Calculated properties

Calculations on K substituting for Ba in Ba2TaSnO6 (P4/mmm) (12.5% K) with r2SCAN (remark: doubtful) yield a mean density of states in a window of roughly ±0.4 eV centred on E$_{F}$ of 0.121 states/eV per atom.
Calculations on the (1 0 0) facet of LiCuS$_{2}$ (Pnnm) (5.8 Å film) with PBEsol yield an average nearest-neighbor distance of 2.268 Å, a height difference between the highest and lowest nuclei in the film of 5.312 Å and a minimum atomic pair distance r$_{min}$ of 2.204 Å.
Calculations on In$_{5}$GaAs$_{2}$P$_{4}$ (P1) with r²SCAN+rVV10 yield an enthalpy of mixing ΔH$_{mix}$ from the Cc end members Ga$_{3}$AsP$_{2}$ and In$_{3}$AsP$_{2}$ of 9.616 meV atom⁻¹.
With PBE, we obtain for a neutral interstitial N atom in HfTa$_{3}$C$_{4}$ (R-3m) (under +3% of biaxial strain in the (111) plane, 32-atom cell) a maximum host-atom displacement of 0.458 Å.
With PBE, we obtain for the (001) surface of scheelite-type BaWO4 (I41/a) (6.5 Å film) a surface energy γ of 0.32 J/m2.
With PBE, we obtain for the (1 0 0) facet of HgGeSe$_{2}$ (Pmn2$_{1}$) (5.9 Å film) a VBM depth below vacuum of 5.36 eV.
With PBEsol, we obtain for the (1 0 0) facet of ordered GaP$_{0.5}$As$_{0.5}$ (P-4m2) (17.7 Å film) a VBM depth below vacuum of 5.02 eV.
With r²SCAN+D3(BJ), we obtain for In5GaAl4Sb10 (Pm) (remark: doubtful: it includes the strain energy of another functional's geometry) an enthalpy of mixing ΔH$_{mix}$ from the Cm end members Ga$_{3}$Al$_{2}$Sb$_{5}$ and In$_{3}$Al$_{2}$Sb$_{5}$ of 2.944 meV atom⁻¹.
With PBE, we obtain for HfTi$_{2}$TaNb$_{2}$N$_{6}$ (Pmm2) an atomic volume of 10.6 Å³/atom.
With PET-OMat-S (machine-learned potential), we obtain for In$_{2}$Ga$_{2}$As$_{2}$BiSb (Pm) an atomic volume of 30.7 Å³/atom.
Calculations on a freestanding sheet of ordered InTe$_{0.5}$Se$_{0.5}$ (Cm) (2 layers) with HSE06@PBE yield an EA of 4.11 eV.
With MACE-MPA-0 (machine-learned potential), we obtain for SiGe5N8 (I-4) an elastic constant C$_{44}$ of 129.9 GPa, a ν (Hill average) of 0.282 and a Vickers hardness H$_{V}$ from an empirical formula of 14.40 GPa.
Calculations on a freestanding sheet of ordered SnS$_{0.5}$Se$_{1.5}$ (Cm) (1 layer) with r²SCAN+D3(BJ) (remark: doubtful) yield an effective mass of electrons of 0.33 m₀.
Calculations on a neutral vacant Si site (site 1 of 2) in YSi$_{2}$TaO$_{8}$ (I-4) (24-atom cell, from the pure elements) with AM05 (remark: doubtful: it includes the strain energy of another functional's geometry) yield an energy of formation of 13.43 eV.
With PBE, we obtain for Mn on the Zn site (site 2 of 3) in ordered Cd$_{0.5}$Zn$_{0.5}$O (P3m1) (1 in 9) a lattice parameter a of 3.429 Å, a c of 17.19 Å, an average of the 4 shortest interatomic distances from the doping site of 2.057 Å and a per-atom volume change ΔV/V$_{0}$ of 0.378 %.
Calculations on the (11-20) facet of GeSiCSn (R3m) (7.5 Å film) with PBE yield a VBM depth below vacuum of 4.48 eV.
With PBE, we obtain for Mn on the W site in tetragonal WSi$_{2}$ (1 in 9) a lattice parameter a of 3.218 Å, a c of 7.829 Å, an average of the 10 shortest interatomic distances from the doping site of 2.587 Å and a per-atom volume change ΔV/V$_{0}$ of -1.213 %.
Calculations on ZrCo$_{2}$ (Fd-3m) with PBE yield a mean density of states in a window of roughly ±0.4 eV centred on E$_{F}$ of 1.241 states/eV per atom.
Calculations on the (10-10) surface of ScNbInC (P63mc) (11.3 Å film) with PBE yield an average nearest-neighbor distance of 2.397 Å, a height difference between the highest and lowest nuclei in the film of 10.39 Å and a minimum atomic pair distance r$_{min}$ of 2.078 Å.
Calculations on ordered In$_{0.8}$Ga$_{0.2}$Bi (I-4m2) with WC (remark: doubtful) yield a mean density of states in a window of roughly ±0.2 eV centred on E$_{F}$ of 0.130 states/eV per atom.
With optB86b-vdW, we obtain for As substituting for Si (site 2 of 2) in SnGe5Si2 (P3m1) (1 in 8) (remark: doubtful: it includes the strain energy of another functional's geometry) a substitution energy E$_{sub}$ of 0.30 eV.
With RPBE, we obtain for Ag an atomic volume of 18.6 Å³/atom. As measured, it has a volume of 16.87 Å³/atom (diffraction).
Calculations on C on the N site (next to 4 Al and 2 Sc) in ordered Sc$_{0.6}$Al$_{0.4}$N (C2/m) (1 in 15) with PBE (remark: doubtful: it includes the strain energy of another functional's geometry) yield a substitution energy E$_{sub}$ of 4.18 eV.
Calculations on a neutral vacant Ga site (site 1 of 3) in Ga$_{3}$Al$_{3}$N$_{5}$P (P3m1) (36-atom cell, from the pure elements) with r2SCAN yield an energy of formation of 4.50 eV.
Calculations on Hf$_{2}$Ni$_{2}$Al (P4/mbm) with PBE yield a mean density of states in a window of roughly ±0.4 eV centred on E$_{F}$ of 0.626 states/eV per atom.
With PBEsol, we obtain for a neutral Hg-on-Cd antisite defect (site 2 of 3) in ordered Cd$_{0.75}$Hg$_{0.25}$Te (Pm) (32-atom cell, from the pure elements) an energy of formation of 0.49 eV.
Calculations on a neutral vacant Sc site in ordered Sc$_{0.5}$Al$_{0.5}$N (R-3m) (28-atom cell) with RPBE yield a cell spin magnetic moment of 0.981 μ_B and a largest local magnetic moment (spin contribution) of 0.130 μ_B.
Calculations on a sheet of SnO (Pmn21) (3 layers) with r²SCAN+rVV10 yield a VBM depth below vacuum of 5.29 eV. In experiments on SnO (P4/nmm), the ionisation energy is 4.65 eV (film, p-type, measured in air, photoelectron spectroscopy in air).
With HSE06, we obtain for the (11-20) facet of ordered Sc$_{0.5}$In$_{0.5}$N (R-3m) (11.5 Å film) a VBM depth below vacuum of 4.53 eV.
Calculations on P substituting for Te (3-fold site) in In3Te4 (R-3m) (1 in 16) with rVV10 (remark: doubtful: the average over energy may be far from the value at the Fermi level itself, and can even change the other way) yield a mean density of states in a window of roughly ±0.4 eV centred on E$_{F}$ of 0.336 states/eV per atom.
With r²SCAN+D3(BJ)-ATM, we obtain for the (10-10) facet of 6H-ZnS (4.4 Å film) an EA of 4.08 eV. Measurements on ZnS (cubic, F-43m) find an electron affinity of 3.9 eV (298 K).
With optB88-vdW, we obtain for ordered Hf$_{0.5}$Zr$_{0.5}$Cl$_{4}$ (P2) (remark: doubtful) an effective mass of electrons of 5.67 m₀.